Simulation summary

r²SCAN gives brannerite-type MgV2O6 (C2/m) (remark: without LO-TO splitting) a highest-frequency Γ mode without LO–TO splitting of 962 cm⁻¹. When it is measured, the highest zone-centre phonon is 925 cm⁻¹ (powder, Raman).
PBE0 predicts that ZrGeO4 (I41/a) (remark: without LO-TO splitting) has a highest-frequency Γ mode without LO–TO splitting of 809 cm⁻¹. Experiment gives it a highest zone-centre phonon of 802 cm⁻¹ (powder, Raman spectroscopy).
r2SCANh gives inverse spinel SnZn$_2$O$_4$ (No. 74) (remark: without LO-TO splitting) a highest-frequency Γ mode without LO–TO splitting of 665 cm⁻¹. Experiment gives SnZn2O4 (inverse spinel, Fd-3m) a highest zone-centre phonon of 667 cm⁻¹ (ceramic, 300 K, Raman spectroscopy).
r2SCAN+U predicts that NiMg$_3$O$_4$ (No. 221) (remark: without LO-TO splitting) has a highest-frequency Γ mode without LO–TO splitting of 537 cm⁻¹.
r2SCAN+U predicts that MnNi$_3$Na$_6$Sb$_2$O$_{12}$ (No. 3) (remark: without LO-TO splitting) has a highest-frequency Γ mode without LO–TO splitting of 623 cm⁻¹.
r2SCANh gives Sr5Ta2O10 (P21) (remark: without LO-TO splitting) a highest-frequency Γ mode without LO–TO splitting of 815 cm⁻¹.
B3LYP gives Sn$_2$BeMgP$_4$ (No. 82) (remark: without LO-TO splitting) a highest-frequency Γ mode without LO–TO splitting of 497 cm⁻¹.
r2SCAN+rVV10 predicts that SnCu$_2$BaS$_4$ (No. 152) (remark: without LO-TO splitting) has a highest-frequency Γ mode without LO–TO splitting of 365 cm⁻¹.
r2SCAN+rVV10 gives Ga$_2$SiS (No. 122) (remark: without LO-TO splitting) a highest-frequency Γ mode without LO–TO splitting of 415 cm⁻¹.
HSE predicts that PdTbKO$_3$ (No. 12) (remark: without LO-TO splitting) has a highest-frequency Γ mode without LO–TO splitting of 711 cm⁻¹.
r²SCAN gives RbNbO(P2O7) (P21/c) (remark: without LO-TO splitting) a highest-frequency Γ mode without LO–TO splitting of 1288 cm⁻¹.
r2SCAN+U gives α-MnMoO4 (C2/m) (remark: without LO-TO splitting) a highest-frequency Γ mode without LO–TO splitting of 951 cm⁻¹. Measurements on it find a highest zone-centre phonon of 944 cm⁻¹ (powder, Raman spectroscopy).